Calculations on K₂CsBr₃ [#71] with DFT-PBEsol yield a lowest zone-center optical phonon frequency (negative if imaginary) of 41.75 cm-1.
Calculations on a Cu dopant on a Cd site (CuCd) (next to 4 Se) in ordered Mg₀.₅Cd₀.₅Se₀.₇₅Te₀.₂₅ [#8] (1/8 substitution) with DD-RSH-CAM yield a cell spin magnetic moment of 1 μ_B and a maximum site-projected spin moment of 0.876 μ_B.
With rev-vdW-DF2, we obtain for the (110) surface plane of Ta₂CN [#36] (slab thickness = 8.2 Å) a vacuum work function of 3.31 eV.
With B3LYP, we obtain for a neutral Se-on-S antisite (site 3 of 4) in Pb7S4Se3 [P1] (28-atom cell) a computed largest spacing between adjacent energy levels near the Fermi level of 1.176 eV and a computed HOMO-LUMO gap of 1.176 eV.
With DFT (r2SCAN), we obtain for the (001) surface plane of PtY₂ [#62] (slab thickness = 17.4 Å) a mean nearest-neighbor separation of 2.795 Å, a separation of the film's two opposite outermost atomic planes of 16.14 Å and a separation of the closest pair of atoms of 2.680 Å.
With DFT-PBEsol, we obtain for the (112̄0) surface plane of Pb₂MgSSe₂ [#156] (slab thickness = 4.1 Å) an ionization potential (IP) of 5.24 eV.
With optB88-vdW, we obtain for La4MoSeS2Te8 [Cm] (remark: doubtful) an average DOS within approximately ±0.4 eV of the Fermi level of 0.465 states/eV per atom.
Calculations on Al₇Ag₄ [#12] with HSE12s yield an average DOS within approximately ±0.4 eV of the Fermi level of 0.272 states/eV per atom.
With DFT-PBEsol, we obtain for a Rh dopant on a Co site (RhCo) (site 2 of 2) in Al₄CuNiCo₂ [#99] (1/8 substitution) a lattice parameter a of 2.866 Å, a lattice constant c of 11.58 Å, an average of the 8 shortest interatomic distances from the doping site of 2.512 Å and a change in average atomic volume of 1.114 %.
Calculations on a neutral In vacancy (VIn) in zincblende indium(III) arsenide [#216] (supercell of 32 atoms) with DFT-PBEsol (remark: doubtful) yield a cell spin magnetic moment of 0.447 μ_B and a maximum site-projected spin moment of 0.016 μ_B.
With HSE06+D3(BJ), we obtain for Bi₅SbS₄Te₅ [#1] a computed largest spacing between adjacent energy levels near the Fermi level of 0.941 eV and a computed HOMO-LUMO gap of 0.941 eV.
Calculations on the (112̄0) surface plane of Ca₂BaBr₆ [#162] (slab thickness = 11.0 Å) with WC (remark: doubtful: it includes the strain energy of another functional's geometry) yield a specific surface energy of 0.26 J/m^2.
With DFT-PBEsol, we obtain for the (001) surface plane of Co₄Cr [#87] (slab thickness = 5.2 Å) (remark: doubtful) a vacuum work function of 4.84 eV.
Calculations on a (10-10) film of Sc3RuPt2 (about 12 Å thick ({211} on the underlying cubic axes)) with hybrid DFT (HSE06) yield a vacuum work function of 3.48 eV.
Measurements on undoped K2TeBr6 (P21/c) find an optical gap of 2.17 eV (optical). With DSH, we obtain for S substituting for Br (site 2 of 3) in K2TeBr6 [P21/c] (1 in 24) a computed largest spacing between adjacent energy levels near the Fermi level of 2.248 eV, a cell spin magnetic moment of 1 μ_B and a maximum site-projected spin moment of 0.251 μ_B.
Calculations on the (010) surface plane of NbW₂TiO₈ [#35] (slab thickness = 3.4 Å) with hybrid DFT (HSE06) yield a computed E_g of 0.00 eV.
Calculations on SnAl₂MgAs₄ [#121] with SevenNet-l3i5+D3(BJ) (machine-learned potential) yield a formation energy from the elements of -0.35 eV per atom.
Calculations on AlCdAsSe [#160] with hybrid DFT (HSE06) yield a computed largest spacing between adjacent energy levels near the Fermi level of 1.949 eV and a computed HOMO-LUMO gap of 1.949 eV.
With LAK, we obtain for S substituting for Se in MgIn2Se4 [I-42m] (12.5% S) a computed largest spacing between adjacent energy levels near the Fermi level of 1.942 eV and a computed HOMO-LUMO gap of 1.942 eV.
With DFT (r2SCAN), we obtain for a neutral Al vacancy (VAl) in Sn₂Al₃CoY₃ [#157] (supercell of 27 atoms) an average DOS within approximately ±0.4 eV of the Fermi level of 0.367 states/eV per atom.
With DFT (r2SCAN), we obtain for the (0001) surface plane of ZrFe₆Ge₄ [#166] (slab thickness = 13.1 Å) (remark: not the ground state) a mean nearest-neighbor separation of 2.545 Å, a separation of the film's two opposite outermost atomic planes of 12.41 Å and a separation of the closest pair of atoms of 2.485 Å.
With DFT-PBEsol, we obtain for AlSc₂N₃ [#11] (remark: without LO-TO splitting) a top zone-centre optical mode of 704 cm-1.
Calculations on the (100) surface plane of ordered Cd₀.₅Zn₀.₅S₀.₅Se₀.₅ [#31] (slab thickness = 4.0 Å) with r²SCAN+D4 yield a specific surface energy of 0.43 J/m^2.
Calculations on Sn₃Pb₃Se₂Te₄ [#8] with WC yield a computed largest spacing between adjacent energy levels near the Fermi level of 0.303 eV and a computed HOMO-LUMO gap of 0.303 eV.
With DFT-PBEsol, we obtain for the (100) surface of ScTaO4 [Pmn21] (5.9 Å film) an ionization potential (IP) of 7.02 eV.
With hybrid DFT (HSE06), we obtain for a Zr dopant on a Sr site (ZrSr) (9-fold site) in Zn₂MgSr₅ [#69] (1/20 substitution) a substitution energy of 1.73 eV.
Calculations on the (110) surface plane of K₂NiF₆ (potassium hexafluoronickelate) [#225] (slab thickness = 11.4 Å) with DFT (r2SCAN) yield an E_vac − E_CBM of 6.34 eV.
Calculations on an Ag dopant on a Cu site (AgCu) in CuCoF₆ [#12] (1/4 substitution) with rVV10 (remark: doubtful: the cells may be in different spin or electronic states, so their differences needn't come from the stated change) yield a substitution energy of 1.96 eV.
As measured, Cu3AsS4 (I-42m) has a = 5.289, c = 10.44 Å (luzonite). With DFT (r2SCAN), we obtain for Cu3AsS4 [I-42m] a lattice parameter a of 5.260 Å and a lattice constant c of 10.47 Å.
With r²SCAN+SOC, we obtain for Pt₃RhNb₄ [#123] an average DOS within approximately ±0.2 eV of the Fermi level of 0.673 states/eV per atom.
With DFT (r2SCAN), we obtain for the (112̄0) surface plane of ordered Ga₀.₇₅Al₀.₂₅P₀.₅Sb₀.₅ [#156] (slab thickness = 4.1 Å) an E_vac − E_CBM of 3.81 eV.
Calculations on a neutral Mn antisite on the Cu site (MnCu) in Mn₂CuSe₄ [#227] (supercell of 28 atoms) with PBEsol+DMFT yield a largest lasting magnetic moment of any d shell in the paramagnetic regime of 4.153 μ_B and a largest instantaneous d-shell magnetic moment of 4.239 μ_B.